{"formula": "rock-salt thallium chloride", "xc": "PET-OMAD-S (machine-learned potential)", "volume [Å³ per atom]": 32, "measured": "TlCl (Pm-3m): volume = 29.68 Å³/atom (diffraction)"}
{"formula": "CoRuAl2", "sg": "P4/mmm", "xc": "PET-OMAD-S (machine-learned potential)", "shear modulus (Hill average) [GPa]": 114.8, "Young's modulus (Hill average) [GPa]": 287.3, "highest zone-centre vibration of the computed cell [cm⁻¹]": 414.9, "energy of mixing from RuAl and CoAl in the Pm-3m structure [meV/atom]": -15.21, "Poisson's ratio (Hill average)": 0.251, "longitudinal speed of sound in a polycrystal [km/s]": 6.906}
{"formula": "NbMo3", "sg": "P2/m", "xc": "SevenNet-l3i5 (machine-learned potential)", "shear modulus (Hill average) [GPa]": 45.21, "Young's modulus (Hill average) [GPa]": 127.9, "Poisson's ratio (Hill average)": 0.414, "longitudinal speed of sound in a polycrystal [km/s]": 5.662, "transverse speed of sound in a polycrystal [km/s]": 2.167, "elastic Debye temperature [K]": 287.9}
{"formula": "LuAuGe", "sg": "P63mc", "case": "+3% biaxial strain in the (0001) plane", "xc": "PBE", "calculated band gap [eV]": 0.0}
{"formula": "half-Heusler titanium cobalt antimonide", "sg": "F-43m", "case": "-1.2% biaxial strain in the (001) plane", "xc": "rVV10", "calculated band gap [eV]": 1.0}
{"formula": "KHgAs", "sg": "P63/mmc", "xc": "PBEsol", "density [g/cm³]": 5.898, "mean distance to the nearest neighbour [Å]": 2.948, "lattice constant a [Å]": 4.531, "lattice constant c [Å]": 9.966, "mean distance from the Hg site to its 3 nearest neighbours [Å]": 2.616, "measured": "a = 4.506, c = 9.976 Å (diffraction)"}
{"formula": "ThCr2Si2-type BaPd2As2", "sg": "I4/mmm", "xc": "PBEsol", "volume [Å³ per atom]": 21}
{"formula": "NiAs-type magnesium sulfide", "sg": "P63/mmc", "xc": "LDA", "remark": "without LO-TO splitting", "top optical phonon [cm⁻¹]": 421, "measured": "MgS (Fm-3m): highest zone-centre phonon = 240 cm⁻¹ (infrared spectroscopy)"}
{"formula": "MgZn2SeTe2", "sg": "I-4m2", "xc": "PBEsol", "calculated smallest direct gap [eV]": 1.352}
{"formula": "Ti3AlB", "sg": "Pm-3m", "xc": "TPSS", "density of states within about 0.2 eV of the Fermi level [states/eV per atom]": 0.591}
{"formula": "Ta2WCN2", "sg": "P3m1", "xc": "PET-MAD-S 1.6 (machine-learned potential)", "shear modulus (Hill average) [GPa]": 206.3, "Young's modulus (Hill average) [GPa]": 497.4, "elastic constant C11 [GPa]": 526.0, "elastic constant C12 [GPa]": 155.9, "elastic constant C13 [GPa]": 121.3, "elastic constant C33 [GPa]": 693.8}
{"formula": "TiTaCu2", "sg": "P-6m2", "xc": "r²SCAN+rVV10", "density of states within about 0.2 eV of the Fermi level [states/eV per atom]": 0.963}
{"formula": "In3P2Sb", "sg": "I-4m2", "xc": "PET-OMAD-S (machine-learned potential)", "volume [Å³ per atom]": 28}
{"formula": "CaC2-type barium peroxide", "case": "at 10 GPa", "xc": "PET-OMat-S+D3(BJ) (machine-learned potential)", "volume [Å³ per atom]": 15, "measured": "BaO2 (I4/mmm) at ambient pressure: volume = 16.33 Å³/atom (diffraction)"}
{"formula": "K3NaMg4Sb4", "sg": "I4mm", "xc": "PBEsol", "remark": "doubtful", "mean electronic relative permittivity": 8.193, "long-wavelength refractive index (mean over directions)": 2.862}
{"formula": "rock-salt TiN", "sg": "Fm-3m", "xc": "r2SCAN", "volume [Å³ per atom]": 9, "measured": "volume = 9.49 Å³/atom (diffraction)"}